Calculated properties

1. D03 triiron silicide, point defect V_Fe[0] (next to 8 Fe), 32-atom supercell: DFT (LDA) (remark: doubtful) M_tot per cell 24.12 Bohr magnetons
2. ordered Hf0.5Zr0.5O2 (110) surface (#88), 7.1 Å thick film: RPBE (remark: doubtful: it includes the strain energy of another functional's geometry) surface formation energy 0.8 J/m^2
3. phenacite-type germanium nitride (0001) surface, 7.7 Å thick film: PBE+D3 IP 6.0 eV
4. HfPtSi (Pnma), (010) surface, 3.9 Å film: DFT-PBEsol mean NN distance 2.532 Å, geometric slab thickness excluding atomic radii 2.491 Å, shortest nearest-neighbor distance 2.465 Å
5. CdHgSTe (#160), point defect Cu_Cd, 1/7 substitution: DFT (r2SCAN) substitutional energy 1.0 eV
6. PtNiGeSi (010) surface (#11), 3.6 Å thick film: PET-OMat-S (machine-learned potential) surface formation energy 0.9 J/m^2
7. Ga6SbBi5 (#25), point defect V_Ga[0] (site 2 of 4), 24-atom supercell: DFT-PBEsol near-Fermi-level density of states (DOS, window half-width ≈ 0.4 eV) 0.359 states/eV per atom
8. YSc2Al3N6 (Cm), neutral N vacancy (site 1 of 6), 24-atom cell, from the pure elements: DFT-PBE E_f 3.5 eV
9. In3PAsSb (Cm): DFT-PBEsol lowest optical-branch frequency at the BZ center (negative for an imaginary mode) 43.45 cm^-1
10. Si2CGe (#156), point defect As_C (site 1 of 2), 1/8 substitution: r2SCAN+rVV10 near-Fermi-level density of states (DOS, window half-width ≈ 0.4 eV) 0.116 states/eV per atom
11. B6P5N (#8), point defect Hg_B (site 4 of 4), 1/24 substitution: WC (remark: doubtful: the moment doesn't fit the electron count, so bands are partly filled on this k-mesh) M_tot per cell 0.760 Bohr magnetons, highest spin magnetic moment among all atomic sites 0.175 Bohr magnetons
12. NbSi3C4 (#156), point defect N_C (site 2 of 4), 1/16 substitution: DFT-PBE lattice parameter a 3.129 Å, lattice constant c 10.72 Å, average of the 3 shortest interatomic distances from the doping site 1.891 Å, volume change per atom -0.546 %
13. K2CaC2O6 (R-3m): DFT (r2SCAN) lattice parameter a 5.395 Å, lattice constant c 17.97 Å; vs experiment: a = 5.387, c = 18.16 Å (diffraction)
14. Pb2Ge2SSe2Te, two-dimensional structure: DFT (r2SCAN) (remark: doubtful) IP 4.5 eV
15. ordered PbS0.5Se0.5 (11-20) surface (#166), 4.3 Å thick film: DFT-PBEsol surface formation energy 0.3 J/m^2
16. ScVGe4 (#22): SevenNet-0 (machine-learned potential) atomic volume 17 Å^3/atom